Calculated properties

lutetium gallium aluminum oxide (LuGa28Al3O48) (space group P1); r²SCANh; cell volume per atom: 10.4 Å^3/atom
Y3Pd4 (space group R-3); r²SCAN; cell volume per atom: 20.6 Å^3/atom
bismuth oxide (BiO2) (space group C2/c); HSEsol; cell volume per atom: 13.7 Å^3/atom; vs observed: volume 13.98 Å³/atom (diffraction)
magnesium chromium iridium fluoride (Mg8CrIr7F48) (space group R-3); HSE; cell volume per atom: 13.2 Å^3/atom
lead cadmium chloride (PbCd2Cl6) (space group P-31m); r²SCAN; cell volume per atom: 27.5 Å^3/atom
intermetallic YAgCd2 (space group Cmcm); r²SCAN+rVV10; cell volume per atom: 22.1 Å^3/atom
Al8TiGe7O28 (space group P1); HSE; cell volume per atom: 11.6 Å^3/atom
β-CuSCN (space group P6_3mc); r²SCAN; cell volume per atom: 17.0 Å^3/atom; vs observed: CuSCN (Pbca): volume 16.53 Å³/atom (diffraction)